First-principles data

compound & symmetry & case & expt. & method & remark & result \\
\hline
HgSe & - & (110) film, about 9 Å thick & - & LAK & - & calculated smallest valence-to-conduction band gap at the same k-point 0.870 eV \\
PdPtSTe & No. 160 & - & - & optB88-vdW & - & calculated band-gap energy 0.00 eV \\
rock-salt NbC & Fm-3m & - & - & LAK & - & N(E) within ~0.4 eV of E$_{F}$ 0.350 states/eV per atom \\
CuI & P3m1 & sheet, 3 layers & bulk CuI (F-43m): band gap = 2.95 eV (298 K) & HSE06 & - & calculated band-gap energy 3.00 eV \\
ScYSi2O7 & C2 & - & - & PBEsol & - & volume 12.1 Å3/atom \\
Ge$_{4}$SSe$_{3}$ & No. 6 & Ge$_{\mathrm{S}}^{0}$ center, 32-atom supercell, referenced to the pure elements & - & LDA & doubtful: it includes the strain energy of another functional's geometry & formation energy E$_{f}$ 2.26 eV \\
GeSi5 & I-4m2 & (100) surface, 3.9 Å film, hydrogen-capped & - & PBEsol & - & z$_{max}$ − z$_{min}$ of the non-H nuclei in the slab 1.944 angstrom; d$_{min}$ (non-H atoms only) 2.339 angstrom \\
(10$\bar{1}$0)-oriented wurtzite MgTe surface & No. 186 & 8.0 Å thin film & - & LDA & doubtful: it includes the strain energy of another functional's geometry & specific surface energy 0.37 J m⁻² \\
(001)-oriented CuZnS$_{4}$ surface & No. 14 & 8.9 Å thin film & - & PBE & - & mean NN distance 2.188 angstrom; height difference between the highest and lowest nuclei in the film 7.337 angstrom; shortest nearest-neighbor distance 2.060 angstrom \\
GaSe & - & neutral Se-on-Ga antisite in a sheet, 36-atom cell & - & PBE & - & thickness between the outermost atoms 4.950 angstrom; mean outward displacement of first-shell atoms from the defect site 0.214 angstrom; displacement d$_{max}$ of the most displaced host atom 0.249 angstrom \\
halite (NaCl) & - & - & bulk modulus = 25 GPa (B1 rock salt, 300 K, earlier elasticity measurements) & PBE & - & K$_{0}$ 24 GPa \\
GeSb$_{2}$SeTe$_{3}$ & No. 160 & - & - & HSE06 & - & calculated smallest valence-to-conduction band gap at the same k-point 0.503 eV \\
YNbO4 & Imm2 & (010) surface, 6.6 Å film & - & PBE & - & CBM depth below vacuum 2.69 eV \\
HfZr$_{4}$O$_{10}$ & No. 87 & vanadium replacing hafnium, substitution level 1/4 & - & r²SCAN & - & net spin magnetisation per cell 1 Bohr magnetons; maximum local spin moment 0.948 Bohr magnetons \\
Cu$_{2}$TlTe$_{2}$ & No. 139 & - & - & r²SCAN & - & volume 25.0 Å3/atom \\
Bi$_{2}$Sb$_{2}$SeTe$_{5}$ & No. 6 & freestanding sheet, 1L & - & PET-OMat-S+D3(BJ) (machine-learned potential) & - & heat of formation -0.12 eV atom⁻¹ \\
As2Se3 & - & neutral As-on-Se antisite (site 1 of 2) in a sheet, 30-atom cell & - & HSE06@PBE & - & calculated largest eigenvalue gap in the neighborhood of the Fermi level 0.978 eV; calculated electronic gap between occupied and empty levels 0.923 eV; net spin magnetisation per cell 1 Bohr magnetons; maximum local spin moment 0.219 Bohr magnetons \\
Sb$_{2}$Se$_{2}$Te & No. 166 & freestanding sheet, 2-layer & - & PBE+D3 & - & ionisation energy 5.22 eV \\
(001)-oriented η-AuSn$_{4}$ surface & No. 68 & 6.7 Å thin film & - & PBE & doubtful & N(E) within ~0.2 eV of E$_{F}$ 0.562 states/eV per atom \\
Ti$_{2}$BSn & No. 194 & Ti$_{\mathrm{i}}^{0}$ center, cell size N$_{atoms}$ = 32 & - & PBEsol & - & N(E) within ~0.4 eV of E$_{F}$ 0.460 states/eV per atom \\
CaPbHf2O6 & Pmm2 & - & - & PBEsol & - & heat of formation -3.03 eV atom⁻¹ \\
Rb$_{2}$GeS$_{3}$ & No. 12 & Br$_{\mathrm{S}}$ center (site 1 of 3), doped with 16.7% bromine & - & PBE & - & calculated largest eigenvalue gap in the neighborhood of the Fermi level 1.023 eV; calculated electronic gap between occupied and empty levels 0.125 eV \\
TiTaAg3Al3 & Pmm2 & neutral Al-on-Ti antisite, 32-atom cell & - & PBEsol & - & N(E) within ~0.4 eV of E$_{F}$ 0.639 states/eV per atom \\
Ta$_{2}$NbC$_{3}$ & No. 164 & - & - & PBEsol & - & volume 11.0 Å3/atom \\